Simulation summary

SrRuIrAs2 (I-4m2) by HSE → mean atomic volume 19.9 Å^3/atom
gamma-TiAl by PET-OMat-S (machine-learned potential) → mean atomic volume 16.2 Å^3/atom
VRh3 (Pm-3m), +2.4% uniaxial strain along [001] by SCAN → mean atomic volume 13.3 Å^3/atom [lab value: unstrained VRh3 (Pm-3m): volume 13.55 Å³/atom (diffraction)]
AuAgCl6 (P312) by r²SCAN → mean atomic volume 23.7 Å^3/atom
K2SO3 (P-3m1) by DFT-LDA → mean atomic volume 16.3 Å^3/atom
Hf3Ni (P4/mmm) by rev-vdW-DF2 → mean atomic volume 18.5 Å^3/atom
Mg3ZnGe2O8 (Cm) by rigid-ion Morse (force field) → mean atomic volume 9.6 Å^3/atom
TaPdTe3S (P3m1) by HSE06+D3(BJ) → mean atomic volume 22.2 Å^3/atom